First-principles data

Formula  Symmetry  Case  Method  Remark  Calculated smallest direct gap [eV]  measured
2H-MoTe2  -  2D sheet, 1L  DFT (LDA)  -  1.102  bulk MoTe2 (P63/mmc): smallest direct gap = 1.03 eV (room-temperature photoluminescence)
MoReS2Te2  Imm2  (110) slab, thickness t = 10.0 Å  r2SCAN+rVV10  -  0.384  -
Rb5H4Cl  I4/mmm  -  DFT-PBE  -  2.848  -
BN  F-43m  (110) slab, thickness t = 9.0 Å  PBE0@PBE  -  4.941  BN (hexagonal (h-BN), P63/mmc): smallest direct gap = 6.45 eV (film, doped, 300 K, photocurrent excitation spectroscopy)
2H-WTe2  P63/mmc  -  GLLB-SC  -  1.288  -
Sc2Te3  R-3m  -  vdW-DF-cx  -  0.985  -
RhTaO4  I4_1md  (110) slab, thickness t = 9.5 Å  revTPSS  -  0.744  -
TiSn2S4Se2  Cm  -  PBE+D3(BJ)  doubtful: the gap is so narrow that the bands may be crossed or inverted  0.480  -
ordered W0.5Mo0.5O3  Pm  2D sheet, 2-layer stack  PBE0@PBE  -  3.869  -
BaSe2  C2/c  (010) slab, thickness t = 9.6 Å  HSE06@PBE  -  1.824  -
SnGeSe2  P21/m  sheet, 2 layers  rev-vdW-DF2  -  0.884  -
epsilon-FeSi  P213  (001) surface, 4.5 Å film  rev-vdW-DF2  doubtful: the gap is so narrow that the bands may be crossed or inverted  0.215  bulk FeSi (cubic FeSi (B20), P213): smallest direct gap = 0.07 eV (single crystal, 7 K, spectroscopic ellipsometry)
2H-SiC  P6_3mc  (11-20) slab, 9.3 Å slab, dangling bonds saturated with H  PBE0@PBE  -  4.496  bulk SiC (cubic, F-43m): smallest direct gap = 6.0 eV (300 K)
ferroelectric NaNO2  -  (010) slab, thickness t = 5.4 Å  PBEsol+D3(BJ)  -  2.514  bulk NaNO2 (Imm2): optical gap = 3.14 eV (293.15 K, optical absorption edge)
PbSn4Se5  I4/mmm  (100) slab, thickness t = 8.6 Å  DFT-HSE06  -  1.352  -
Al2O3  R3m  (11-20) slab, thickness t = 9.0 Å  DFT-PBEsol  -  3.455  bulk Al2O3 (α (sapphire), R-3c): band gap = 8.8 eV
ordered Cd0.2Zn0.8Se  R3m  (11-20) slab, thickness t = 6.1 Å  DFT-PBEsol  -  1.803  Cd0.2Zn0.8Se (alloy, zincblende, F-43m): band gap = 2.37 eV (film, 300 K, spectroscopic ellipsometry)
RuAs4  P2_1/c  (010) slab, thickness t = 7.6 Å  DFT-HSE06  -  0.416  -
BiSb5Te9  Cm  2D sheet, 2-layer stack  HSEsol  -  0.742  -
δ-CdI2O6  -  2D sheet, 1L  PBE+D3(BJ)  -  3.499  -
ordered Si0.75Ge0.25  Cc  (010) slab, 10.1 Å slab, dangling bonds saturated with H  DFT-PBE  -  0.276  -
wurtzite AlP  P6_3mc  -  PBEsol+D3(BJ)  -  2.260  AlP (F-43m): smallest direct gap = 3.6 eV (298 K, at zone centre)
HgTiN2  P3m1  -  DFT-HSE06  -  2.061  -
ordered SnSe0.5Te0.5  C2/m  2D sheet, 1L  r2SCAN+rVV10  -  0.864  -
LiAlH4  P-43m  (110) slab, thickness t = 11.3 Å  DFT-r2SCAN  -  4.439  -
wurtzite GaP  -  -  PBE+D3  -  1.420  GaP (P63mc): band gap = 2.19 eV (nanostructure, film, 10 K, photoluminescence excitation)
ordered InP0.4As0.6  R3m  (11-20) slab, thickness t = 6.4 Å  DFT-PBEsol  -  0.753  InP0.4As0.6 (alloy, F-43m): band gap = 0.79 eV (film, 77 K, photoluminescence)
ordered In0.5Ga0.5Se  R3m  -  HSE06@PBE  doubtful: the step to a band edge, which was taken from another method's bands, may not hold here  0.745  -
ordered W0.5Mo0.5Se2  Pmmn  2D sheet, 2-layer stack  PBE+D3(BJ)  -  1.314  bulk W0.5Mo0.5Se2 (alloy, P63/mmc): smallest direct gap = 1.56 eV (optical absorption at room temperature)
SnSb2Te4  R-3m  2D sheet, 1L  DFT (LDA)  -  0.808  -
TiO2-II  Pbcn  (100) surface, 11.3 Å film  DFT-PBE  -  2.453  bulk TiO2 (anatase, I41/amd): smallest direct gap = 3.5 eV
InAlPSb  P3m1  (11-20) surface, 8.5 Å film  DFT-PBE  -  1.285  -